Compound, Space group, System, Method, Remark, Calculated Eg^dir [eV], experiment
beta-GaSe, P6₃/mmc, under biaxial strain of +1% in the (101̄0) plane, DFT (r2SCAN), -, 1.525, "unstrained GaSe (P63/mmc): smallest direct gap 1.97 eV (powder, diffuse reflectance)"
ZrGeO₄, I4₁md, -, evGW0@r²SCAN, -, 4.158, -
Rb2HOBr, P21/m, -, DSH, -, 7.566, -
BaSiP2O8, C2/m, at 3 GPa, evGW@r²SCAN, -, 9.064, -
alpha-V₂O₅, -, "+1.5% shear, axes [010] and [100]", DFT (PBEsol), -, 2.083, "unstrained V2O5 (Pmmn): smallest direct gap 2.3 eV (powder, diffuse reflectance)"
In₅GaP₅As, P3m1, under biaxial strain of +2% in the (112̄0) plane, r²SCAN+SOC, -, 0.241, -
InGa3As4, Pm, -, hybrid DFT (HSE06), -, 0.762, "In0.25Ga0.75As (alloy, F-43m): band gap 1.18 eV (film, strained on GaAs, optical measurement)"
Mg₅ZnO₆, P3̄m1, at 5 gigapascals, DFT (LDA), -, 3.767, -
MoSTe, Cm, +3% uniaxial strain along [010], DD-r²SCANH, -, 1.426, -
post-aragonite SrCO₃, -, -, DFT (r2SCAN), -, 5.372, -
Y₄GaN₅, Immm, same cell size and shape as Sc₄GaN₅, hybrid DFT (HSE06), -, 1.395, -
Y₂In₂Se₅S, Cm, -, vdW-DF3-opt2, -, 0.430, -
AlGe₂Sb, I4̄2d, "+1.6% equibiaxial strain in (001), other strain components zero", MS1, -, 0.355, -
KNbO₃, Amm2, "+2.25% shear, axes [001] and [100]", hybrid DFT (HSE06), -, 4.484, -
Cd₅Hg₃S₈, P3m1, -, hybrid DFT (HSE06), -, 1.226, -
Cu2GeSSe2, Cmc21, -, HISS, -, 1.711, -
MgZnO₂, I4₁/amd, "-2.25% equibiaxial strain in (001), other strain components zero", GW (G₀W₀@r²SCAN), -, 5.629, "MgZnO2 (alloy, P63mc): band gap 4.5 eV (film)"
Na₄LiI₅, Immm, -, hybrid DFT (HSE06), -, 4.695, -
TlAsF₆, R3̄, "+3% equibiaxial strain in (112̄0), other strain components zero", WC, -, 5.090, -
ilmenite-type ZnTiO₃, -, -, HISS, -, 5.556, band gap 3.06 eV
In₂Al₄P₃As₃, P3m1, same cell size and shape as Ga₂Al₄P₃As₃, DFT (PBEsol), -, 1.649, -
CdGa₂GeAs₄, I4̄2m, same cell size and shape as CdGa₂SnAs₄, DFT (r2SCAN), doubtful: the gap is so narrow that the bands may be crossed or inverted, 0.038, -
B₄N₂AsP, Pm, at 3 gigapascals, hybrid DFT (HSE06), doubtful, 1.048, -
CoAsO₄, C2/m, at 2 gigapascals, GW (G₀W₀@r²SCAN), -, 3.197, -
ZnSnTeO₆, P312, same cell size and shape as CdSnTeO₆, hybrid DFT (HSE06), -, 3.068, -
zircon-type LuPO4, I41/amd, -1.5% uniaxial strain along [001], sX-LDA, -, 7.844, unstrained LuPO4 (I41/amd): band gap 8.27 eV (approximate value)
S, C222₁, "+1.5% equibiaxial strain in (001), other strain components zero", rMGGAC, -, 2.519, -
InAl₂N₃, P3̄m1, uniaxial [11̄00] strain of +3%, PBEsol+D3, -, 2.700, -
Cs₂K₃LiF₆, C2, -, r²SCAN+D4, -, 6.042, -
Cs₂KCo₃Se₆, C2/m, under biaxial strain of +1.2% in the (100) plane, GW (G₀W₀@PBEsol), -, 0.941, -
ScNbO4, C2/c, -, hybrid DFT (HSE06), -, 5.006, "ScNbO4 (monoclinic wolframite-type, P2/c): band gap 4.8 eV (powder, UV-vis diffuse reflectance)"
C3BrN, P21/m, at 1 GPa, HSE06+D3, -, 4.743, -